Calculated properties

Formula	Space group	System	Method	Result	expt.
BiH2O6Sb	P1	-	r²SCAN+D4	formation energy from the elements -1.08 eV atom⁻¹	-
InO4V	Pnma	-	r²SCAN+rVV10	compression modulus 85 GPa	InO4V (Cmcm): bulk modulus 69 GPa (powder, synchrotron X-ray diffraction in a diamond-anvil cell)
NbTe2	R3m	-	r²SCAN+D4	average volume per atom 28.1 Å3/atom	NbTe2 (C2/m): volume 26.20 Å³/atom (diffraction)
W2P	P21/m	(110) surface	DFT (r2SCAN)	workfunction 4.69 eV	-
Te5Zr2	Pmma	-	r²SCAN+rVV10	average volume per atom 33.2 Å3/atom	-
Mg6Rh	Cmcm	v_{Rh}^×, under rhodium-rich conditions	DFT (r2SCAN)	E_f 2.13 eV	-
AlLa2N3SrTh	I4mm	-	DFT (r2SCAN)	compression modulus 54 GPa	-
Er2RhSi3	Fddd	-	DFT (r2SCAN)	average volume per atom 18.7 Å3/atom	Er2RhSi3 (P-62c): volume 18.24 Å³/atom (diffraction)